First-principles data

## tungsten carbide [P63/mmc]
BLYP results
volume: 11.0 Å³/atom
observed: WC (P-6m2): volume 10.38 Å³/atom (300 K, diffraction)

## As1 Cd3 Cl3 [Pm]
DFT-HSE06 results
volume: 33.0 Å³/atom
observed: As1 Cd3 Cl3 (Pnma): volume 26.93 Å³/atom (diffraction)

## Co3 Nb1 [R-3m]
MACE-MPA-0 (machine-learned potential) results
volume: 12.2 Å³/atom

## Ba1 Cu2 O2 [I41/amd], biaxially strained by +1.5% in the (110) plane
rigid-ion Morse (force field) results
remark: doubtful: it relaxed to a cell whose proportions differ from the given one's by over 8%
volume: 16.2 Å³/atom
observed: unstrained Ba1 Cu2 O2 (I41/amd): volume 16.48 Å³/atom (diffraction)

## C10H4Br2N4S4 [P21/c]
r2SCAN+D3(BJ) results
volume: 14.8 Å³/atom
observed: volume 15.41 Å³/atom (296 K, diffraction)

## Au1 F6 Rb1 [R-3], biaxially strained by +0.5% in the (0001) plane
DFT-HSE06 results
volume: 17.1 Å³/atom

## Al4N2AsSb [Pmm2], +1% biaxial strain in the (100) plane
DFT-r2SCAN results
remark: doubtful: the k-mesh, or the interpolation on it, may be too coarse
volume: 16.7 Å³/atom

## C3HBrTe3 [P21/c], under an applied pressure of 4 GPa
r2SCAN+D3(BJ) results
volume: 19.8 Å³/atom

## Ru2AgCu5 [P3m1]
MS-B86bl results
volume: 12.9 Å³/atom

## C16H22Br6F2N2Si [P-1]
r2SCAN+D3(BJ) results
volume: 11.8 Å³/atom

## inverse spinel Mg2TiO4 [Imma]
PET-MAD-S 1.6 (machine-learned potential) results
volume: 10.7 Å³/atom

## Ga7P2As3Sb2 [Cm], at 0.5 GPa
WC results
volume: 23.6 Å³/atom